DFT results

We ran AMSET (on r²SCAN's bands) on alpha-gallium(III) nitride (light: 405, lifetime: 1, gap: G0W0, bands: semilocal) and found that its electron mobility μ_n in the solar cell is 1656.9 cm² V⁻¹ s⁻¹ and its hole mobility in the cell is 81.7 cm² V⁻¹ s⁻¹.
When a (12-31)-oriented C6O3N6 surface (No. 176) is calculated with r²SCAN+D4, the surface energy is 0.11 J/m².
When Cr (chromium metal) (No. 229) (spin-paired calculation) is calculated with r2SCAN meta-GGA, the ΔE_f is 0.26 eV per atom.
We ran r²SCAN+U+rVV10 on Cu6CrO8 (No. 225) and found that its maximum local moment m_max is 2.09 μB, its net magnetization is 0.00 T and its FM stabilisation energy against the most favourable competing order is -35 meV per magnetic atom.
We ran r2SCAN meta-GGA on BaMg2O3 (Cmc21) and found that its volume per atom is 15.1 Å³/atom.
We ran r²SCAN+U on KFeF4 (potassium tetrafluoroferrate(III)) (No. 63) and found that its volume per atom is 15.3 Å³/atom. When KFeF4 (Pmn21) is measured, the volume is 15.11 Å³/atom (diffraction).
We ran PBEsol+DMFT at 600 K with a fixed double counting, paramagnetic on Hf6Co8Be15 (Fm-3m) and found that its paramagnetic DMFT band gap is 0.0 eV, its DMFT quasiparticle mass enhancement m*/m_b is 1.19, its γ_DMFT per f.u. is 54.9 mJ/(mol K²), its instantaneous local moment (DFT+DMFT) is 1.364 μB and its DMFT persistent local moment is 0.17 μB.
We ran r2SCAN meta-GGA on a (101)-oriented TiRh surface (No. 123) and found that its E_vac − E_F is 4.27 eV.
We ran r²SCAN+rVV10 on KZrS2F (P21/m) and found that its modulus of rigidity is 19 GPa and its E-modulus is 48 GPa.
When a (110)-oriented monoclinic Cu2SiS3 surface is calculated with r2SCAN meta-GGA, the surface energy is 0.42 J/m².
We ran G0W0 from r²SCAN (with r²SCAN's spin-orbit coupling added) on HgGeS (No. 11) and found that its calculated smallest direct gap from G0W0 with spin-orbit coupling is 1.69 eV and its calculated G₀W₀+SOC gap difference E_g(direct) − E_g(fundamental) is 0.93 eV.
When Ge2Te3 (No. 5) is calculated with r2SCAN meta-GGA, the K_0 is 11 GPa.
We ran r²SCAN+rVV10 on BaCuTeF (No. 11) and found that its density is 6.40 g/cm3 and its E_coh is 4.60 eV per atom.
We ran r²SCAN+rVV10 on a (13-3)-oriented MgZn2Te3 surface (No. 9) and found that its surface energy is 0.44 J/m².
When the (120) surface of orthorhombic MgSiN2 (Pna21) is calculated with r²SCAN+rVV10, the surface energy is 2.49 J/m².
When NaCaP (No. 216) is calculated with r2SCAN meta-GGA, the modulus of rigidity is 26 GPa and the E-modulus is 65 GPa.